{"formula": "monoclinic TaMg₅O₃N₃", "sg": "C2/m", "xc": "r2SCAN+rVV10", "energy of formation [eV per atom]": -2.19}
{"formula": "glaserite-type K₁.₅Na₀.₅SeO₄", "xc": "r2SCAN+rVV10", "energy of formation [eV per atom]": -1.59}
{"formula": "Tl4OBr2", "sg": "P21/m", "xc": "DFT (r2SCAN)", "energy of formation [eV per atom]": -0.82}
{"formula": "CuBO2", "sg": "R-3m", "xc": "hybrid DFT (HSE06)", "energy of formation [eV per atom]": -1.02}
{"formula": "hexagonal MoSe₂", "sg": "P6₃/mmc", "xc": "HSE06+D3", "energy of formation [eV per atom]": -0.75, "measured": "formation enthalpy = -234.2 kJ/mol (powder, 298.15 K, fluorine-combustion calorimetry)"}
{"formula": "pyrite-type RhTe₂", "xc": "r2SCAN+rVV10", "energy of formation [eV per atom]": -0.46}
{"formula": "trigonal Ba₄SiB₉N₉F₁₂", "sg": "P3", "xc": "DFT (r2SCAN)", "energy of formation [eV per atom]": -2.58}
{"formula": "trigonal Nb₂CSb₂", "sg": "P3̄m1", "xc": "r2SCAN+rVV10", "energy of formation [eV per atom]": -0.41}